Calculated properties

When w-boron nitride (P63mc, no. 186) (under uniaxial strain of +2.4% in the [1-100] direction) is calculated with DFT (LDA), the cell volume per atom is 5.9 Å^3/atom. Measurements on unstrained BN (F-43m) find a volume of 5.91 Å³/atom (diffraction). We ran DFT-PBEsol on Zn2SeTe (R3m) and found that its VRH shear modulus G is 25.73 GPa, its Hill-averaged Young's modulus is 67.02 GPa, its C11 is 96.34 GPa, its C12 is 38.59 GPa and its C13 is 33.63 GPa. When NiPdGeSi (Pm) (-2% biaxial strain in the (100) plane) is calculated with DFT-PBEsol, the cell volume per atom is 13.7 Å^3/atom. We ran DFT (LDA) on Ga3AlO6 (Cm, no. 8) (biaxially strained by -1.5% in the (001) plane, cell otherwise fixed) and found that its conduction-band effective mass is 0.29 m₀. When Sn3CuO4 (P4mm, no. 99) (-2.4% (100) biaxial strain) is calculated with PBE+D3(BJ), the magnetization M is 0.10 μ_B/atom. When GeS2 (germanium disulfide) (P42/nmc, no. 137) (biaxially strained by -4.5% in the (001) plane, cell otherwise fixed) is calculated with PBE+D3(BJ), the energy relative to the unstrained structure is 44.52 meV per atom and the mean biaxial stress (tension positive) is -7.858 GPa. We ran PET-OMat-S (machine-learned potential) on InGaAlSb3 (P3m1, no. 156) (+1.5% (0001) biaxial strain) and found that its lowest zone-centre optic mode frequency (negative when imaginary) is 32.32 cm^-1. We ran PBEsol0 on fluorite titanium dioxide and found that its theoretical Eg (direct) is 3.857 eV. Experimentally, TiO2 (anatase, I41/amd) has a smallest direct gap of 3.98 eV (experiment quoted from earlier work).